We ran r2SCAN on NiPtZr<sub>2</sub>Si<sub>4</sub> (Pm) (+3% biaxial strain in the (100) plane) and found that its average volume per atom is 16.4 A^3/atom.

When SnAlFe (I4mm) is calculated with PBEsol+DMFT, the largest local d moment surviving at long times in the paramagnet is 0.869 Bohr magnetons, the maximum equal-time d-shell moment is 1.827 Bohr magnetons and the quasiparticle mass enhancement is 2.832.

We ran PBEsol on γ-manganese sulfide (P6<sub>3</sub>mc) (at 0.5 GPa) (remark: not the ground state) and found that its density of states within about 0.2 eV of the Fermi energy is 0.508 states/eV per atom, its Fermi velocity averaged over the Fermi surface is 1.895 10⁵ m/s, its electron spin polarization in an energy window around E<sub>F</sub> is -47.07 %, its max. atomic spin moment m<sub>s</sub> is 4.260 Bohr magnetons, its MCA energy (positive for easy-axis anisotropy) is -0.009 meV per atom and its MAE density (easy axis if positive) is -0.072 MJ/m³. Measurements on MnS (wurtzite, P63mc) at ambient pressure find an ordered moment of 5 μB (for Mn).

We ran r2SCAN on Fe<sub>5</sub>Ge (P4/mmm) and found that its average volume per atom is 12.1 A^3/atom.

We ran PBEsol+DMFT on Ni<sub>4</sub>FeMn<sub>3</sub> (P2/m) and found that its largest local d moment surviving at long times in the paramagnet is 3.485 Bohr magnetons and its maximum equal-time d-shell moment is 3.649 Bohr magnetons.

We ran DD-r2SCANH+SOC on CsHSb<sub>2</sub>MoO<sub>9</sub> (P2<sub>1</sub>/c) and found that its calculated smallest direct gap is 5.144 eV.

When B1 lead sulfide (+1% biaxial strain in the (110) plane) is calculated with r2SCAN (remark: without LO-TO splitting), the highest optical phonon frequency at Γ is 50 cm-1. Experiment gives unstrained PbS (Fm-3m) a highest zone-centre phonon of 65.04 cm⁻¹ (300 K, zone-centre TO phonon).

When La5V2O12 (C2/m) (spins alternating (110) planes) is calculated with PBEsol, the max. atomic spin moment m<sub>s</sub> is 0.513 Bohr magnetons and the energy relative to the ferromagnetically initialized configuration is -50.66 meV per V atom.

We ran r2SCAN+D3(BJ) on C<sub>4</sub>H<sub>5</sub>NO<sub>4</sub>S (P-1) (+4.5% biaxial strain in the (001) plane, other dimensions held) and found that its strain energy E<sub>s</sub> is 2.920 meV per atom and its mean in-plane stress (negative in compression) is 0.858 GPa.

We ran r2SCAN on W<sub>2</sub>V<sub>2</sub>C<sub>3</sub> (C2/m) (on the lattice of V2Cr2C3) and found that its density of states within about 0.2 eV of the Fermi energy is 0.488 states/eV per atom.

When IrCrTe (Cmcm) is calculated with SCAN+rVV10, the density of states within about 0.2 eV of the Fermi energy is 0.335 states/eV per atom.

We ran PBEsol on CuLi<sub>3</sub>Cl<sub>6</sub> (R3) and found that its CBM effective mass is 1.54 mₑ.

When Pt<sub>3</sub>Cr<sub>2</sub> (I4/mmm) is calculated with WC (remark: doubtful), the max. atomic spin moment m<sub>s</sub> is 0.510 Bohr magnetons.

When Sr2MnGe2OS6 (P-421m) (no spin) is calculated with r2SCAN+rVV10, the average volume per atom is 22.2 A^3/atom. Experiment gives Sr2MnGe2OS6 (P-421m) a volume of 23.42 Å³/atom (293 K, diffraction).

We ran r2SCAN+D3(BJ) on W<sub>2</sub>NbS<sub>5</sub>Te (Cm) (-1% biaxial strain in the (010) plane) and found that its distance from tungsten to the furthest atom in its first coordination sphere is 2.709 Å and its perpendicular strain ε<sub>⊥</sub> along the (010) normal is 0.295 %.

We ran M06-2X on YP<sub>5</sub> (yttrium pentaphosphide) (P2<sub>1</sub>/m) (+2% uniaxial strain along [100]) and found that its calculated smallest direct gap is 3.450 eV.

We ran PBEsol on 4H-germanium carbide (-4.5% uniaxial strain along [0001]) and found that its average volume per atom is 11.5 A^3/atom.

When ordered Hf<sub>0.5</sub>Zr<sub>0.5</sub>MoO<sub>5</sub> (P-1) is calculated with HSE06, the average volume per atom is 17.3 A^3/atom.

We ran HSE03 on ScHI<sub>2</sub> (R3m) (+4.5% shear strain between [1-100] and [0001]) and found that its calculated E<sub>g</sub> is 2.71 eV.

When ordered Si<sub>0.5</sub>Ge<sub>0.5</sub>S<sub>2</sub> (P-3m1) is calculated with r2SCAN+rVV10, the average volume per atom is 19.0 A^3/atom.

We ran MACE-MPA-0 (machine-learned potential) on In<sub>4</sub>AuAgYb<sub>2</sub> (Amm2) (+3% uniaxial strain along [010]) and found that its strain energy E<sub>s</sub> is 3.355 meV per atom and its uniaxial normal stress (compression negative) is 1.531 GPa.

We ran HSE06 on Al<sub>3</sub>Co<sub>2</sub>Fe (I4/mmm) (I4/mmm order with 56% unlike pairs) and found that its calculated E<sub>g</sub> is 0.00 eV.

When Y2SeO5 (Aem2) is calculated with r2SCAN+rVV10, the m<sub>h</sub>* (harmonic average over directions) is 1.960 mₑ.

We ran vdW-DF-cx on MoNbSeTe<sub>3</sub> (P-6m2) and found that its density of states within about 0.4 eV of the Fermi energy is 0.538 states/eV per atom.

When CaGa<sub>2</sub>S<sub>4</sub> (calcium thiogallate) (I422) is calculated with MS2, the CBM effective mass is 0.42 mₑ.

When Ni<sub>9</sub>FeZr<sub>2</sub> (P4/mmm) is calculated with r2SCAN+rVV10, the magnetic moment per atom is 0.44 μ_B/atom.

We ran PET-OMat-S (machine-learned potential) on Sn<sub>4</sub>HgSe<sub>5</sub> (R-3m) and found that its single-crystal elastic constant C11 is 50.00 GPa, its single-crystal elastic constant C12 is 54.89 GPa, its single-crystal elastic constant C13 is 39.33 GPa, its single-crystal elastic constant C33 is 63.18 GPa and its single-crystal elastic constant C44 is -27.57 GPa.

When IrTi<sub>5</sub> (Cmmm) is calculated with PET-OMAD-S (machine-learned potential), the VRH shear modulus G is 37.35 GPa, the E<sub>VRH</sub> is 102.6 GPa, the total-energy difference E − E_C2/m is 3.94 meV per atom, the ν<sub>H</sub> is 0.373, the polycrystalline P-wave velocity is 4.882 km/s and the S-wave velocity of the polycrystalline material is 2.198 km/s.

When VNbS<sub>2</sub>Se<sub>2</sub> (P-3m1) is calculated with rVV10, the ν<sub>H</sub> is 0.238.

We ran r2SCAN on Al<sub>4</sub>IrCo<sub>2</sub> (R-3m) and found that its average volume per atom is 13.4 A^3/atom.

When In<sub>2</sub>Ge<sub>2</sub>O<sub>7</sub> (indium germanate) (Fd-3m) (+1.5% biaxial strain in the (111) plane, other dimensions held) is calculated with HSE06, the calculated E<sub>g</sub> is 2.85 eV. In experiments on unstrained In2Ge2O7 (C2/m), the band gap is 4.43 eV.

When TcRb<sub>3</sub>O<sub>4</sub> (I-42m) (+1% uniaxial strain along [100]) is calculated with r2SCAN, the average volume per atom is 21.0 A^3/atom.